Calculated properties

1. NaLi3Be2Te2S2 (Cm): HSE06 (remark: doubtful: the cell and its end members may not have kept one structure) mixing energy relative to NaLi3Be2S4 and NaLi3Be2Te4 in the Cm structure 20.15 meV/atom
2. RbKAg2Se2 (P-3m1): revM11 calculated smallest direct gap 5.572 eV
3. Cs2SbOCl5 (I4mm): r2SCAN effective mass of electrons 0.73 m₀
4. CsTlIn2Cl4 (P2/m): PBEsol average volume per atom 33.5 A^3/atom
5. rock-salt SnAs (Fm-3m): PET-OMAD-S (machine-learned potential) average volume per atom 23.3 A^3/atom
6. HfZr5Rh4Cu2 (I4mm), +4.5% (110) biaxial strain: r2SCAN average volume per atom 17.8 A^3/atom
7. CaCd2Zn2Te5 (R3m): GW (G0W0 from r²SCAN) calculated electronic band gap 1.78 eV
8. Cu2Lu2STe3 (C2): PBEsol (remark: without LO-TO splitting) highest optical phonon frequency at Γ 366 cm-1
9. GaAl2P3 (Immm): LDA (remark: without LO-TO splitting) highest optical phonon frequency at Γ 313 cm-1
10. KGaSi (P63/mmc): BEEF-vdW heat of formation -0.12 eV/atom
11. SrPt4O8 (R-3m), lattice fixed to that of SrNi4O8: PBEsol (remark: without LO-TO splitting) highest optical phonon frequency at Γ 605 cm-1
12. Ca4Al3CoO10 (C2): r2SCAN average volume per atom 11.4 A^3/atom
13. HfV2Si6 (C222): PBEsol+DMFT largest long-lived d-shell local moment in the paramagnetic state 0.132 μ_B, largest instantaneous d-shell magnetic moment 1.837 μ_B, quasiparticle mass renormalisation 1.156
14. Zr2NiPb (P21/m): MACE-MPA-0 (machine-learned potential) (remark: doubtful: it relaxed to a cell whose proportions differ from the given one's by over 8%) compression modulus 102 GPa
15. Hf2CuAl (Pmmm): PBEsol minimum optical phonon frequency ω_min at the Γ point (imaginary modes negative) 89.94 cm-1
16. CaNi2Zn2 (I4/mmm): HSE06 DOS within ~0.2 eV of EF 0.311 states/eV per atom
17. YMgB4 (P6/mmm), superlattice with a 1 + 1 repeat: HISS DOS within ~0.4 eV of EF 0.188 states/eV per atom
18. ZrSn3S6Se2 (R-3m), lattice fixed to that of TiSn3S6Se2: GW (G0W0 from r²SCAN) calculated electronic band gap 1.30 eV
19. BeCdGe2Bi4 (I-4), lattice fixed to that of BeCdSn2Bi4: SG4 DOS within ~0.2 eV of EF 0.173 states/eV per atom
20. HfReSn2S8 (C2/m): PET-MAD-S 1.6 (machine-learned potential) heat of formation -0.77 eV/atom
21. Ti2NiSi (P4/mmm): HSE06 DOS within ~0.2 eV of EF 0.741 states/eV per atom, mean magnitude of the group velocity on the Fermi surface 3.482 10⁵ m/s
22. TaMo2SiC4 (P3m1): SevenNet-l3i5 (machine-learned potential) (remark: doubtful: it relaxed to a cell whose proportions differ from the given one's by over 8%) compression modulus 234 GPa
23. CdS (cadmium monosulfide) (P63mc), at p = 6 GPa: PBE0 calculated smallest direct gap 3.035 eV [measured: CdS (sphalerite, F-43m) at ambient pressure: band gap = 2.42 eV (298 K)]
24. B-type Sc2O3 (C2/m), +0.75% uniaxial strain along [001]: PBEsol low-frequency dielectric constant 24.8 [measured: unstrained Sc2O3 (Ia-3): static permittivity = 14]
25. Ba3B2Sn3O12 (P-62m): PBEsol second-order elastic constant C33 228.8 GPa, second-order elastic constant C44 30.77 GPa, Poisson's ratio (Hill) 0.346, polycrystalline longitudinal elastic wave velocity vl 5.795 km/s, polycrystalline shear wave velocity 2.809 km/s, Debye temperature ΘD from the average sound velocity 391.7 K
26. SrAg2GaGe (I4mm): MS0 DOS within ~0.2 eV of EF 0.388 states/eV per atom
27. RbIn2TlSe4 (P-6m2), -1% (10-10) biaxial strain: SevenNet-0 (machine-learned potential) average volume per atom 28.9 A^3/atom
28. CaPtSiGe2 (I4mm), -1.2% (110) biaxial strain: HSE06 average volume per atom 18.8 A^3/atom
29. TiMo3Si2 (Fmm2): PBEsol heat of formation -0.49 eV/atom
30. HfV2SiC4 (P3m1): SevenNet-l3i5 (machine-learned potential) (remark: doubtful: it relaxed to a cell whose proportions differ from the given one's by over 8%) modulus of rigidity (Hill average) 43.82 GPa, isotropic Young's modulus in the Voigt–Reuss–Hill (VRH) scheme 122.0 GPa, second-order elastic constant C11 247.4 GPa, second-order elastic constant C12 171.3 GPa, second-order elastic constant C13 148.6 GPa, second-order elastic constant C33 258.0 GPa
31. LaCd3Al2 (P6/mmm): PET-OMat-S (machine-learned potential) heat of formation -0.16 eV/atom
32. CuIn2 (P4/mmm): BEEF-vdW heat of formation 0.10 eV/atom